Q: What does r2SCAN+rVV10 give for Ge$_2$NiF$_6$ [No. 147] (remark: doubtful; without LO-TO splitting)?
A: The maximum zone-center phonon frequency (no LO-TO splitting) is 481 1/cm.

Q: What does r²SCAN give for Mg$_2$SrN$_2$ [No. 164] ((0001) in-plane biaxial strain of +2%)?
A: The lattice constant a is 3.683 angstrom, the c lattice constant is 6.282 angstrom, the ρ$_{calc}$ is 3.696 g/cm³, the mean nearest-neighbour distance is 2.304 angstrom, the shortest center-to-vertex distance in the N coordination polyhedron is 2.188 angstrom and the longest N–neighbour distance in the first coordination sphere is 2.199 angstrom.
Measurements on unstrained Mg2SrN2 (P-3m1) find a = 3.622, c = 6.359 Å.

Q: What does TM give for CaAg$_4$As$_2$ [No. 166]?
A: The atomic volume is 19.1 A^3/atom.

Q: What does optB86b-vdW give for SnCu$_6$W [No. 123]?
A: The calculated VBM–CBM gap is 0.00 eV.

Task: estimate the GGA-PBEsol result for SnInSb$_2$ [No. 65] (in the unit cell of AuSnSb$_2$).
Answer: electronic density of states near the Fermi level (within about 0.2 eV) 0.538 states/eV per atom

Q: What does r²SCAN give for Pd [No. 225]?
A: The ρ$_{calc}$ is 11.84 g/cm³, the mean nearest-neighbour distance is 2.764 angstrom, the lattice constant a is 3.908 angstrom and the average distance d$_{avg}$ from Pd to the 12 nearest atoms is 2.764 angstrom.
Experimentally, Pd (Fm-3m) has a density of 12 g/cm³ (near STP) and a = 3.89 Å (fcc, 298 K).

Q: What does GGA-PBEsol give for IrRhZnGa [F-43m]?
A: The electronic density of states near the Fermi level (within about 0.2 eV) is 0.248 states/eV per atom and the average Fermi velocity is 9.009 10⁵ m/s.

Task: estimate the GGA-PBEsol result for YRb$_3$I$_6$ [No. 148].
Answer: bulk elastic modulus 9 GPa

Task: estimate the GGA-PBEsol result for AuCuBa$_2$ [No. 194] ([1-100] axis strained uniaxially by -1.5%).
Answer: atomic volume 35.8 A^3/atom

Q: What does HSE06+D3(BJ) give for VF$_5$ [No. 9] (at p = 1.5 GPa)?
A: The atomic volume is 13.4 A^3/atom.
Experiment gives VF5 (Pnma) at ambient pressure a volume of 14.16 Å³/atom (diffraction).

Task: estimate the r²SCAN result for SnLaRbBr$_6$ [No. 149] (+2% biaxial strain in (11-20), no Poisson relaxation) (remark: without LO-TO splitting).
Answer: maximum zone-center phonon frequency (no LO-TO splitting) 160 1/cm

Task: estimate the r2SCAN+D3(BJ)-ATM result for La3CuSnSe7 [P63] (+2.4% biaxial strain in the (0001) plane).
Answer: calculated minimum vertical band gap 1.774 eV

Task: estimate the PET-OMAD-S (machine-learned potential) result for Ga$_6$AuLa [No. 123] (at p = 15 GPa).
Answer: atomic volume 16.8 A^3/atom

Task: estimate the GGA-PBEsol result for infinite-layer CuSrO$_2$.
Answer: θ$_D$ from elastic constants 493.3 K

Q: What does PET-OMat-S+D3(BJ) (machine-learned potential) give for Ga$_3$Cd$_3$Te$_2$SeI$_3$ [No. 157]?
A: The formation enthalpy is -0.46 eV atom⁻¹.

Q: What does r2SCAN+SOC give for Hf$_2$CuAs$_3$ [No. 115]?
A: The electronic density of states near the Fermi level (within about 0.2 eV) is 0.341 states/eV per atom.